Formula	Space group	System	Functional	Remark	Result	measured
WMoS3Se	#156	neutral O interstitial defect, 24-site supercell	HSE	-	calculated largest eigenvalue gap in the neighborhood of the Fermi level 1.109 eV; calculated HOMO-LUMO gap 1.109 eV	-
ZnAlInSe4	#82	neutral In-on-Al antisite defect, 35-site supercell	mBJ	-	calculated largest eigenvalue gap in the neighborhood of the Fermi level 2.434 eV; calculated HOMO-LUMO gap 2.434 eV	-
CuAu-ordered InAlAs2	P-4m2	neutral As vacancy, 32-atom cell	HSE03	-	calculated largest eigenvalue gap in the neighborhood of the Fermi level 1.168 eV; total spin moment per cell 1 Bohr magnetons; maximum local spin moment 0.029 Bohr magnetons	-
wurtzite gallium phosphide	-	Cd substitutional on Ga, with 25% cadmium	GGA-PBEsol	-	calculated largest eigenvalue gap in the neighborhood of the Fermi level 0.689 eV; calculated HOMO-LUMO gap 0.000 eV	GaP (P63mc): band gap 2.19 eV (nanostructure, film, 10 K, photoluminescence excitation)
Ga5Al3N8	#156	-	B3LYP	-	calculated largest eigenvalue gap in the neighborhood of the Fermi level 4.011 eV; calculated HOMO-LUMO gap 4.011 eV	-
sodium hexafluorophosphate (NaPF6)	#148	neutral Na-site vacancy, 32-site supercell	GGA-PBEsol	-	calculated largest eigenvalue gap in the neighborhood of the Fermi level 7.379 eV; calculated HOMO-LUMO gap 0.000 eV	-
chromium trioxide (CrO3)	#40	N substitutional on O (site 2 of 3), with 16.7% nitrogen	mBJ	-	calculated largest eigenvalue gap in the neighborhood of the Fermi level 2.337 eV; calculated HOMO-LUMO gap 2.337 eV	undoped CrO3 (Ama2): band gap 2.0 eV
GeBi2Sb2Te7	#156	neutral Ge-on-Bi antisite defect (site 1 of 2), 36-site supercell	DFT-LDA	-	calculated largest eigenvalue gap in the neighborhood of the Fermi level 0.205 eV; calculated HOMO-LUMO gap 0.000 eV	-
ScGeBi3Te7	P3m1	neutral Te vacancy (site 7 of 7), 36-atom cell	r2SCAN+rVV10	doubtful: the moment doesn't fit the electron count, so bands are partly filled on this k-mesh	calculated largest eigenvalue gap in the neighborhood of the Fermi level 0.716 eV; calculated HOMO-LUMO gap 0.000 eV	-
GaAlN2	#156	Sn substitutional on Ga (site 1 of 2), with 25% tin	LAK	-	calculated largest eigenvalue gap in the neighborhood of the Fermi level 1.113 eV; calculated HOMO-LUMO gap 0.000 eV	-
M'-type yttrium tantalate	-	neutral O-site vacancy (4-fold site), 24-site supercell	HSE06@PBE	-	calculated largest eigenvalue gap in the neighborhood of the Fermi level 3.117 eV; calculated HOMO-LUMO gap 2.133 eV	YTaO4 (P2/c): optical gap 5.1 eV (at an unstated temperature, from absorption and luminescence, on a powder)
hexagonal germanium dioxide	-	neutral O-site vacancy, 27-site supercell	HSE06@PBE	-	calculated largest eigenvalue gap in the neighborhood of the Fermi level 4.953 eV; calculated HOMO-LUMO gap 4.953 eV	undoped GeO2 (hexagonal, quartz type, P3121): band gap 6.6 eV
Al3P2As	#21	-	HSE	-	calculated largest eigenvalue gap in the neighborhood of the Fermi level 2.037 eV; calculated HOMO-LUMO gap 2.037 eV	-
W2S3Se	#156	neutral S-site vacancy (site 3 of 3), 24-site supercell	vdW-DF2	-	calculated largest eigenvalue gap in the neighborhood of the Fermi level 0.308 eV; calculated HOMO-LUMO gap 0.308 eV	-
In2GeSiO7	Cm	Mg substituting for In, 25% Mg	GGA-PBEsol	-	calculated largest eigenvalue gap in the neighborhood of the Fermi level 2.734 eV; calculated HOMO-LUMO gap 0.000 eV	-
CdHgI4	#115	neutral Hg-on-Cd antisite defect, 24-site supercell	HSE06@PBE	-	calculated largest eigenvalue gap in the neighborhood of the Fermi level 2.228 eV; calculated HOMO-LUMO gap 2.228 eV	-
GeSi2O6	C2	neutral Li interstitial, 36-atom cell	r²SCAN	-	calculated largest eigenvalue gap in the neighborhood of the Fermi level 3.795 eV; calculated HOMO-LUMO gap 0.000 eV	-
SnPtS2Se2	#156	-	HSE06@PBE	doubtful: the step to a band edge, which was taken from another method's bands, may not hold here	calculated largest eigenvalue gap in the neighborhood of the Fermi level 0.895 eV; calculated HOMO-LUMO gap 0.895 eV	-
Hf2SnSiO8	I-4m2	neutral Sn-on-Hf antisite (4-fold site), 48-atom cell	PBE0@PBE	-	calculated largest eigenvalue gap in the neighborhood of the Fermi level 5.130 eV; calculated HOMO-LUMO gap 5.130 eV	-
MgCd2ZnSe4	#38	-	PBE+D3(BJ)	-	calculated largest eigenvalue gap in the neighborhood of the Fermi level 1.000 eV; calculated HOMO-LUMO gap 1.000 eV	-
K2NaAlF6	Fm-3m	Ag substituting for Na, 1 in 4	GGA-PBE	-	calculated largest eigenvalue gap in the neighborhood of the Fermi level 3.867 eV; calculated HOMO-LUMO gap 3.867 eV	-
HfSnS4	#156	Cl substitutional on S (site 3 of 4), 1 of 16 replaced	HSEsol	-	calculated largest eigenvalue gap in the neighborhood of the Fermi level 1.761 eV; calculated HOMO-LUMO gap 0.000 eV	-
In4AlP5	#82	-	HSE06@PBE	-	calculated largest eigenvalue gap in the neighborhood of the Fermi level 1.840 eV; calculated HOMO-LUMO gap 1.840 eV	Al0.2In0.8P (P63mc): band gap 1.8 eV (nanostructure, 300 K, broad cathodoluminescence peak assigned to the shell)
CdMg3SeTe3	#25	neutral Te-site vacancy (next to 1 Cd and 3 Mg), 32-site supercell	PBE0	-	calculated largest eigenvalue gap in the neighborhood of the Fermi level 3.523 eV; calculated HOMO-LUMO gap 3.523 eV	-
Si3Ge3N8	Pm	Se substituting for N (site 2 of 8), 6.25% Se	HSE	-	calculated largest eigenvalue gap in the neighborhood of the Fermi level 1.822 eV; total spin moment per cell 1 Bohr magnetons; maximum local spin moment 0.312 Bohr magnetons	-
t-zirconia	-	F substitutional on O, 1 of 16 replaced	r²SCAN	-	calculated largest eigenvalue gap in the neighborhood of the Fermi level 4.546 eV; calculated HOMO-LUMO gap 0.000 eV	undoped ZrO2 (tetragonal, P42/nmc): band gap 5.8 eV
YSc2InN4	R3m	under -2.4% of biaxial strain in the (0001) plane	GGA-PBEsol	-	calculated largest eigenvalue gap in the neighborhood of the Fermi level 0.480 eV; calculated HOMO-LUMO gap 0.480 eV	-
Si2CO6	#5	B substitutional on C, with 16.7% boron	PBEsol+D3(BJ)	-	calculated largest eigenvalue gap in the neighborhood of the Fermi level 6.086 eV; calculated HOMO-LUMO gap 0.000 eV	-
sodium chloride (NaCl)	-	neutral Cl-site vacancy, 32-site supercell	DFT-LDA	-	calculated largest eigenvalue gap in the neighborhood of the Fermi level 3.866 eV; calculated HOMO-LUMO gap 0.046 eV	undoped NaCl (Fm-3m): optical gap 7.9 eV (lowest absorption peak)
β-GaAlO3	-	Pb substitutional on Ga, with 25% lead	r²SCAN	-	calculated largest eigenvalue gap in the neighborhood of the Fermi level 1.580 eV; calculated HOMO-LUMO gap 0.000 eV	GaAlO3 (alloy, R-3c): band gap 6.45 eV (film, XPS energy-loss onset)
Ga2InN3	#164	neutral O interstitial defect, 24-site supercell	HSE06@PBE	-	calculated largest eigenvalue gap in the neighborhood of the Fermi level 1.786 eV; calculated HOMO-LUMO gap 1.786 eV	-
Al5GaN6	P31m	-	PBE+D3	-	calculated largest eigenvalue gap in the neighborhood of the Fermi level 4.137 eV; calculated HOMO-LUMO gap 4.137 eV	-